According to MACE-MPA-0 (machine-learned potential), TaRh<sub>2</sub>Al<sub>3</sub> [P4mm] has a minimum optical phonon frequency ω<sub>min</sub> at the Γ point (imaginary modes negative) of 91.01 1/cm.

According to RS-DDH, K<sub>5</sub>ClI<sub>4</sub> [Immm] has a calculated band gap of 6.4 eV.

According to GGA-PBEsol, WC-type VN [P-6m2] has an elastic stiffness constant C<sub>33</sub> of 952.3 GPa, an elastic stiffness constant C<sub>44</sub> of 297.0 GPa, a maximum zone-centre vibrational frequency of the computational cell of 636.5 1/cm, a VRH Poisson's ratio of 0.193, an aggregate compressional wave velocity V<sub>P</sub> of 10.68 km/s and a transverse sound velocity v<sub>t</sub> of the polycrystalline aggregate of 6.584 km/s. When VN (Fm-3m) is measured, the Poisson's ratio is 0.256 (film, VRH average of measured elastic constants).

At the LDA level, CsLaTi<sub>2</sub>O<sub>6</sub> [C2/m] shows a heat of formation of -3.2 eV atom⁻¹.

According to r²SCAN+rVV10, YNi<sub>2</sub>Ga<sub>2</sub>C [P4/mmm] has a DOS within ~0.2 eV of E<sub>F</sub> of 0.398 states/eV per atom.

According to GGA-PBEsol, Sc2Zn3Ge [R-3m] has a B<sub>0</sub> of 95 GPa.

According to PET-MAD-S 1.6 (machine-learned potential), In<sub>5</sub>GaP<sub>5</sub>As [Pmm2] has a directionally averaged lattice thermal conductivity κ<sub>L</sub> at 300 K of 24.64 W/m-K and an isotopically pure lattice thermal conductivity κ<sub>pure</sub> at 300 K, averaged over x, y and z of 24.79 W/m-K.

At the r²SCAN level, RhAs<sub>2</sub> [P2<sub>1</sub>/c] shows a calculated direct gap E<sub>g</sub>,dir of 0.548 eV. When RhAs2 (P21/c) is measured, the optical gap is 1.15 eV (powder, 298 K, diffuse reflectance).

At the HSE level, TlInS [Cmcm] shows a heat of formation of -0.4 eV atom⁻¹.

According to LDA, CdZn<sub>5</sub>S<sub>5</sub>Se [P3m1] has a heat of formation of -0.8 eV atom⁻¹.

According to HSE, Sr<sub>2</sub>Ir<sub>2</sub>Zn<sub>3</sub>Cd [Pm] has a DOS within ~0.4 eV of E<sub>F</sub> of 0.410 states/eV per atom and a mixing energy relative to SrIrZn<sub>2</sub> and SrIrCd<sub>2</sub> in the R3m structure of 28.01 meV per atom.

At the rev-vdW-DF2 level, Hf2Mo [P-3m1] shows a DOS within ~0.2 eV of E<sub>F</sub> of 1.175 states/eV per atom.

According to PET-MAD-S 1.6 (machine-learned potential), Ga<sub>2</sub>Al<sub>2</sub>N<sub>3</sub>As [P3m1] (+1% biaxial strain parallel to (0001)) has an elastic strain energy of 2.100 meV per atom and a mean biaxial stress (tension positive) of 2.533 GPa.

According to GGA-PBEsol, Ir2Cu2Ni [R-3m] (on the lattice of Ir2Cu2Pd) has a magnetization M of 0.1 μ_B/atom.

According to GGA-PBEsol, BaSrAg<sub>4</sub> [Immm] has a heat of formation of -0.2 eV atom⁻¹.

According to PET-OMAD-S (machine-learned potential), Mg<sub>3</sub>YAu<sub>4</sub> [P4/mmm] has a heat of formation of -0.7 eV atom⁻¹.

According to GGA-PBEsol, ScCu<sub>3</sub> [P6<sub>3</sub>/mmc] has a V/N of 14 Å³/atom.

According to LDA, LuSi<sub>2</sub>NbO<sub>8</sub> [I-4m2] has a heat of formation of -3.3 eV atom⁻¹.

At the LDA level, HfZr<sub>2</sub>Ag [P4/mmm] shows a heat of formation of -0.1 eV atom⁻¹.

According to r²SCAN, ZnS [P3m1] (shear strain of +5.4% between the [0001] and [1-100] directions) has a minimum optical phonon frequency ω<sub>min</sub> at the Γ point (imaginary modes negative) of 33.07 1/cm, an average electronic part of the relative permittivity of 5.423 and a n<sub>avg</sub> (long-wavelength limit, mean over directions) of 2.329. Measurements on unstrained ZnS (F-43m) find a refractive index of 2.26 (infrared ATR crystal). Measurements on unstrained ZnS (phase not stated) find an electronic permittivity of 5.1.

According to GGA-PBEsol, hexagonal WSi2 [P6222] (+2% biaxial strain in the (10-10) plane) has a minimum optical phonon frequency ω<sub>min</sub> at the Γ point (imaginary modes negative) of 143.1 1/cm.

According to r²SCAN+SOC, Mo3AlGa2Sb3 [Fmm2] has a V/N of 17 Å³/atom.

According to r²SCAN, Mg<sub>6</sub>ZnO<sub>7</sub> [R-3m] (at p = 2 GPa) has a calculated direct gap E<sub>g</sub>,dir of 4.398 eV.

According to BEEF-vdW, YMn2Ge2 [I4/mmm] has a V/N of 17 Å³/atom.